Computed values

According to DFT (PBEsol), Ga$_{6}$AlAsSb$_{6}$ [#44] (-1% axial strain in the [100] direction) has an average volume per atom of 27.5 Å3/atom.
When unstrained BAs (F-43m) is measured, the volume is 13.63 Å³/atom (diffraction). At the PET-MAD-S 1.6 (machine-learned potential) level, cubic BAs (+1.5% axial strain in the [001] direction) shows an average volume per atom of 13.8 Å3/atom.
Experiment gives ScRh3 (Pm-3m) a volume of 14.81 Å³/atom (diffraction). At the r2SCAN+rVV10 level, ScRh$_{3}$ intermetallic [#194] shows an average volume per atom of 14.7 Å3/atom.
At the PET-MAD-S 1.6 (machine-learned potential) level, AuAlSeTe [#24] shows an average volume per atom of 27.3 Å3/atom.
At the rev-vdW-DF2 level, YPd intermetallic [#63] shows an average volume per atom of 22.0 Å3/atom.
At the HSE06 hybrid DFT level, PdAg intermetallic [#12] shows an average volume per atom of 16.2 Å3/atom.
According to PBEsol+D3, Cs$_{4}$AuCuAs$_{2}$ (cesium gold copper arsenide) [#12] (under an applied pressure of 6 GPa) has an average volume per atom of 27.1 Å3/atom.
At the HISS level, Ga$_{3}$AlP$_{3}$Sb [#160] shows an average volume per atom of 22.0 Å3/atom.
As measured, unstrained Ba3Nb2O8 (R-3m) has a volume of 17.29 Å³/atom (diffraction). According to DFT (PBEsol), palmierite-type Ba3Nb2O8 [R-3m] (-3% biaxial strain in the (10-10) plane) has an average volume per atom of 16.6 Å3/atom.
According to r2SCAN meta-GGA, AgCuIn$_{2}$ intermetallic [#38] has an average volume per atom of 19.2 Å3/atom.
At the DFT-LDA level, GaB$_{4}$As$_{4}$Sb [#82] shows an average volume per atom of 15.6 Å3/atom.
According to DFT (PBEsol), TaMoAs$_{2}$ (tantalum molybdenum arsenide) [#44] (biaxially strained by -1% in the (100) plane) has an average volume per atom of 16.2 Å3/atom.
At the DFT (PBEsol) level, HfIn3 [Fmmm] shows an average volume per atom of 21.5 Å3/atom.
According to BEEF-vdW, Ta2CrIr [P4/mmm] has an average volume per atom of 15.7 Å3/atom.
At the SG4 level, TiV$_{5}$Sb$_{2}$ (titanium vanadium antimonide) [#115] shows an average volume per atom of 14.9 Å3/atom.
Experimentally, RuP4 (P-1) has a volume of 15.44 Å³/atom (diffraction). At the HSE06 hybrid DFT level, beta-RuP$_{4}$ [#2] shows an average volume per atom of 15.4 Å3/atom.